{"compound": "Cs2V2Br5Cl", "space_group": "Amm2", "method": "vdW-DF2", "remark": "not the ground state", "maximum spin magnetic moment on a single atom [μ_B]": 2.629}
{"compound": "ordered Mg0.5Zn0.5S0.5Se0.5", "space_group": "#115", "method": "r2SCAN", "length of lattice vector a [Å]": 4.001, "unit-cell edge length c [Å]": 11.36, "mass density [g/cm^3]": 3.665, "average nearest-neighbor distance [Å]": 2.424, "shortest center-to-vertex distance in the Se coordination polyhedron [Å]": 2.455, "longest Se–X distance (X = first-shell neighbor) [Å]": 2.545}
{"compound": "AlAsIn3N2P", "space_group": "#1", "system": "-2% uniaxial strain along [001]", "method": "M08-SO", "calculated VBM–CBM gap [eV]": 2.86}
{"compound": "Y4SbAs3", "space_group": "Pm-3m", "method": "r2SCAN", "Hill shear modulus [GPa]": 51.66, "polycrystalline Young's modulus (Hill) [GPa]": 126.3, "highest zone-center phonon frequency of the computed cell [1/cm]": 215.0, "energy of mixing ΔE_mix (reference states: YSb and YAs, both in space group Fm-3m) [meV/atom]": 48.25, "νH": 0.222, "longitudinal acoustic velocity (polycrystalline average) [km s⁻¹]": 5.084}
{"compound": "AgAsO3", "space_group": "C2/m", "method": "PBEsol", "remark": "without LO-TO splitting", "highest-frequency Γ mode without LO–TO splitting [1/cm]": 709}
{"compound": "AlH3Rb3Sb3Sc2", "space_group": "#146", "method": "PET-OMat-S (machine-learned potential)", "polycrystalline transverse sound velocity [km s⁻¹]": 1.467, "Debye temperature derived from elastic moduli [K]": 156.6}
{"compound": "CuIr2Zn", "space_group": "#99", "method": "vdW-DF-cx", "electronic density of states near the Fermi level (within about 0.4 eV) [states/eV per atom]": 0.731}
{"compound": "CuInSc2", "space_group": "#123", "method": "PBEsol", "V/N [A^3/atom]": 19.1}
{"compound": "MoN6W2", "space_group": "#21", "system": "at 1.5 GPa", "method": "r2SCAN+D3(BJ)", "remark": "doubtful", "relative permittivity εr (electronic contribution, averaged over directions)": 9.967, "direction-averaged n(0)": 3.157}
{"compound": "At3KNa2", "space_group": "#164", "method": "r2SCAN", "wavenumber of the lowest-lying optical phonon at the Brillouin zone centre (negative if imaginary) [1/cm]": 32.56, "relative permittivity εr (electronic contribution, averaged over directions)": 3.425, "direction-averaged n(0)": 1.851, "birefringence n∥ − n⊥ relative to the optic axis": -0.001}
{"compound": "In2AlSbAs2", "space_group": "Cm", "method": "r2SCAN", "V/N [A^3/atom]": 28.5}
{"compound": "CHf3N3Ta", "space_group": "#221", "method": "OFR2", "calculated VBM–CBM gap [eV]": 0.00}
{"compound": "ordered MnS0.25Se0.75", "space_group": "#8", "system": "on the lattice of Zn4SSe3", "method": "r2SCAN", "net spin moment [μB/atom]": 2.49}
{"compound": "ScNbO4", "space_group": "C2/m", "system": "on the lattice of AlNbO4", "experimental value": "unstrained ScNbO4 (monoclinic wolframite-type, P2/c): band gap = 4.8 eV (powder, UV-vis diffuse reflectance)", "method": "r2SCAN+D3(BJ)-ATM", "calculated lowest direct bandgap [eV]": 4.449}
{"compound": "CrNb5", "space_group": "#65", "system": "at 15 GPa", "method": "r2SCAN+rVV10", "V/N [A^3/atom]": 15.7}
{"compound": "S3Zr", "space_group": "#11", "system": "-3.6% biaxial strain in the (001) plane, other dimensions held", "method": "rev-vdW-DF2", "strain energy [meV/atom]": 27.73, "average in-plane normal stress (+ tensile, − compressive) [GPa]": -6.427}
{"compound": "Fe7Pt2", "space_group": "#162", "method": "PBEsol", "electronic density of states near the Fermi level (within about 0.2 eV) [states/eV per atom]": 0.997, "degree of spin polarisation around EF [%]": -60.71, "maximum spin magnetic moment on a single atom [μ_B]": 2.746}
{"compound": "Al2PtSrZn", "space_group": "#107", "method": "HSE06", "elastic stiffness c33 [GPa]": 112.8, "elastic stiffness c44 [GPa]": 40.88, "νH": 0.302, "longitudinal acoustic velocity (polycrystalline average) [km s⁻¹]": 4.137, "polycrystalline transverse sound velocity [km s⁻¹]": 2.205, "Debye temperature derived from elastic moduli [K]": 267.3}
{"compound": "SnGeTe4", "space_group": "P-42c", "method": "PET-OMat-S (machine-learned potential)", "Hill shear modulus [GPa]": 10.49, "polycrystalline Young's modulus (Hill) [GPa]": 25.54, "elastic stiffness c11 [GPa]": 24.50, "elastic stiffness c12 [GPa]": 3.74, "elastic stiffness c13 [GPa]": 13.91, "elastic stiffness c33 [GPa]": 31.55}
{"compound": "ZnSc2HfO6", "space_group": "R-3", "method": "TM", "calculated lowest direct bandgap [eV]": 4.375}
{"compound": "ordered Rb0.5K0.5O", "space_group": "#15", "system": "+0.75% uniaxial strain along [001]", "method": "PET-MAD-S 1.6+D3(BJ) (machine-learned potential)", "wavenumber of the lowest-lying optical phonon at the Brillouin zone centre (negative if imaginary) [1/cm]": 66.48}
{"compound": "K3HF2", "space_group": "Immm", "method": "RS-DDH", "calculated lowest direct bandgap [eV]": 8.242}
{"compound": "CdCu2SeSiTe3", "space_group": "#8", "system": "-3% uniaxial strain along [100]", "method": "HISS", "wavenumber of the lowest-lying optical phonon at the Brillouin zone centre (negative if imaginary) [1/cm]": 48.92}
{"compound": "Cu2GeO4", "space_group": "#70", "system": "-1% biaxial strain in the (110) plane", "method": "PBEsol", "remark": "doubtful: it relaxed to a cell whose proportions differ from the given one's by over 8%", "wavenumber of the lowest-lying optical phonon at the Brillouin zone centre (negative if imaginary) [1/cm]": 95.94}